DFT results

DFT-PBEsol predicts that a thin (110)-oriented layer of HfTi₂Se (thickness: approx. 10 Å, indexing: ordered cell) has an a of 5.183 Å, a lattice parameter b of 7.921 Å, an average nearest-neighbor distance of 2.564 Å and a vertical distance between the top and bottom atoms of 8.690 Å.
rVV10 gives Bi₃SbSTe₅ (Cm) an a of 7.623 Å, a lattice parameter b of 4.406 Å and a cell parameter along the c axis of 20.36 Å.
DFT-r2SCAN gives a strontium atom occupying a potassium lattice site (6-fold site) in K₂NaBP₂ (C2/m) (site fraction 1/12) an a of 12.48 Å, a lattice parameter b of 4.958 Å, a cell parameter along the c axis of 12.08 Å, a mean distance between the dopant and its 6 nearest neighbours of 3.130 Å and a change in average atomic volume of -1.473 %.
DFT-PBEsol predicts that a magnesium atom occupying a copper lattice site in Sr₂Cu₂CoO₂Se₂ (I4/mmm) (site fraction 1/8) has an a of 3.874 Å, a cell parameter along the c axis of 19.68 Å, a mean distance between the dopant and its 8 nearest neighbours of 2.688 Å and a change in average atomic volume of 2.513 %.
DFT-r2SCAN gives ScPtIn2 (Cmcm) an a of 4.269 Å, a lattice parameter b of 10.14 Å, a cell parameter along the c axis of 7.624 Å, a theoretical density of 9.449 g/cm3, an average nearest-neighbor distance of 2.771 Å and a smallest interatomic separation of 2.723 Å.
DFT-HSE06 predicts that Sr2SbBr (I41/amd) has an a of 6.551 Å, a cell parameter along the c axis of 13.72 Å, a theoretical density of 4.253 g/cm3, an average nearest-neighbor distance of 3.250 Å and an avg. distance from Sb to its 6 NNs of 3.267 Å.
DFT-r2SCAN gives Fe₃Ge (Fm3̄m) an a of 5.751 Å, a theoretical density of 8.388 g/cm3, an average nearest-neighbor distance of 2.490 Å and a smallest interatomic separation of 2.490 Å. When Fe3Ge (Fm-3m) is measured, a = 5.77 Å (nanostructure, HAADF-STEM).
DFT-r2SCAN predicts that a hafnium atom occupying a tin lattice site in kesterite AgCuZnSnSe₄ (site fraction 1/4) has an a of 5.839 Å, a cell parameter along the c axis of 11.54 Å, a mean distance between the dopant and its 4 nearest neighbours of 2.533 Å and a change in average atomic volume of -0.283 %.
DFT-r2SCAN predicts that HfGeO₄ (P2₁2₁2) has an a of 4.613 Å, a lattice parameter b of 5.017 Å and a cell parameter along the c axis of 5.516 Å.
DFT-PBEsol predicts that KTbS2 (R-3m) has an a of 4.014 Å and a cell parameter along the c axis of 21.71 Å. Experimentally, KTbS2 (R-3m) has a = 4.052 Å (single crystal, single-crystal X-ray diffraction).
DFT-r2SCAN gives Ti₈Al (I4/mmm) an a of 8.768 Å, a cell parameter along the c axis of 3.991 Å, a theoretical density of 4.437 g/cm3, an average nearest-neighbor distance of 2.870 Å and a smallest interatomic separation of 2.869 Å.
DFT-HSE06 gives a selenium atom occupying an aluminum lattice site (site 1 of 2) in SrAl₄O₇ (C2/c) (site fraction 1/8) an a of 13.34 Å, a lattice parameter b of 9.125 Å, a cell parameter along the c axis of 5.471 Å, a mean distance between the dopant and its 4 nearest neighbours of 2.049 Å and a change in average atomic volume of 1.505 %.
DFT-r2SCAN predicts that a nickel atom occupying a palladium lattice site (6-fold site) in LuPdAl (P31m) (site fraction 1/9) has an a of 6.943 Å, a cell parameter along the c axis of 4.025 Å, a mean distance between the dopant and its 6 nearest neighbours of 2.535 Å and a change in average atomic volume of -1.245 %.
DFT-r2SCAN predicts that a nickel atom occupying a copper lattice site (site 1 of 2) in luzonite Cu₃AsS₄ (site fraction 1/15) has an a of 5.259 Å, a cell parameter along the c axis of 10.45 Å, a mean distance between the dopant and its 4 nearest neighbours of 2.193 Å and a change in average atomic volume of -0.314 %.
DFT-r2SCAN predicts that La₂AgIn₃ (P3m1) has an a of 4.917 Å, a cell parameter along the c axis of 7.982 Å, a theoretical density of 7.254 g/cm3, an average nearest-neighbor distance of 3.037 Å and a smallest interatomic separation of 2.880 Å.
DFT-PBEsol gives W substituting for Cr in CrFeAs (P-62m) (1 in 9) (remark: not the ground state) an a of 5.929 Å, a cell parameter along the c axis of 3.644 Å, a mean distance between the dopant and its 15 nearest neighbours of 2.778 Å and a change in average atomic volume of 0.997 %.
DFT-r2SCAN predicts that a silicon atom occupying a germanium lattice site in Ti₅GeSb₂ (C2/c) (site fraction 1/4) has an a of 11.62 Å, a lattice parameter b of 10.41 Å, a cell parameter along the c axis of 5.156 Å, a mean distance between the dopant and its 10 nearest neighbours of 2.632 Å and a change in average atomic volume of -0.388 %.
DFT-r2SCAN gives an antimony atom occupying a zinc lattice site (site 2 of 2) in α-Zn₂SiO₄ (site fraction 1/12) an a of 14.12 Å, a cell parameter along the c axis of 9.355 Å, a mean distance between the dopant and its 4 nearest neighbours of 2.235 Å and a change in average atomic volume of 1.159 %.
DFT-PBEsol gives Si substituting for In (4-fold site) in Ba2AuIn3Al4 (P-4m2) (6.67% Si) an a of 4.653 Å, a cell parameter along the c axis of 11.33 Å, a mean distance between the dopant and its 4 nearest neighbours of 2.533 Å and a change in average atomic volume of -0.919 %.
DFT-r2SCAN predicts that a tungsten atom occupying a niobium lattice site (8-fold site) in TaNb₆Ru₇ (P1̄) (site fraction 1/12) has an a of 4.375 Å, a lattice parameter b of 5.454 Å, a cell parameter along the c axis of 9.536 Å, a mean distance between the dopant and its 8 nearest neighbours of 2.650 Å and a change in average atomic volume of -0.379 %.
DFT-r2SCAN predicts that ScBiFe₂O₆ (R3) has an a of 5.398 Å and a cell parameter along the c axis of 14.02 Å.
DFT-r2SCAN predicts that a germanium atom occupying a tin lattice site in Cu₃Sn₂Bi (P6₃/mmc) (site fraction 1/12) has an a of 4.207 Å, a cell parameter along the c axis of 15.18 Å, a mean distance between the dopant and its 6 nearest neighbours of 2.632 Å and a change in average atomic volume of -0.903 %.
DFT-r2SCAN predicts that a nickel atom occupying a cobalt lattice site (6-fold site) in Hf₄Co₇Ge₆ (Im3̄m) (x_Ni = 14.3%) has an a of 7.802 Å, a mean distance between the dopant and its 6 nearest neighbours of 2.509 Å and a change in average atomic volume of 0.877 %.
DFT-r2SCAN gives YPd₂ZnGa₂ (P3̄m1) an a of 4.266 Å, a cell parameter along the c axis of 6.690 Å, a theoretical density of 7.976 g/cm3, an average nearest-neighbor distance of 2.631 Å and a smallest interatomic separation of 2.519 Å.